DFT results

compound; symmetry; system; functional; remark; result; experiment
TiTaCo2 intermetallic; P4/mmm; (110) slab, 6.0 Å film; HSEsol; -; computed band gap 0.00 eV; -
Au3CuIn intermetallic; P21/c; (001) slab, 16.6 Å film; HSE; doubtful: it includes the strain energy of another functional's geometry; surface energy 0.94 J/m2; -
orthorhombic BeSiN2; Pna21; Sb_Be, 1 in 8; r²SCAN; -; net spin moment of the cell 1 μB; -
Cu2ZnSnSe4; I-42m; Bi substituting for Se, 1 in 16; r2SCAN+SOC; doubtful: it includes the strain energy of another functional's geometry; substitution energy 1.77 eV; -
Pb2SeTe; P2/m; -; revTPSS; -; computed band gap 0.49 eV; PbSe0.5Te0.5 (alloy, Fm-3m): band gap 0.3 eV (300 K, optical gap)
Ta3MoSi2C6; P3m1; B_C (site 5 of 6), 1 in 24; TASK; -; density of states within about 0.4 eV of the Fermi level 0.333 states/eV per atom; -
tantalum molybdenum silicide (Ta2MoSi2); P4/mbm; -; MACE-MPA-0 (machine-learned potential); -; bulk modulus 242 GPa; -
InGa3N4; P-4m2; neutral In vacancy, 32-atom cell, from the pure elements; r²SCAN; -; formation energy 5.74 eV; -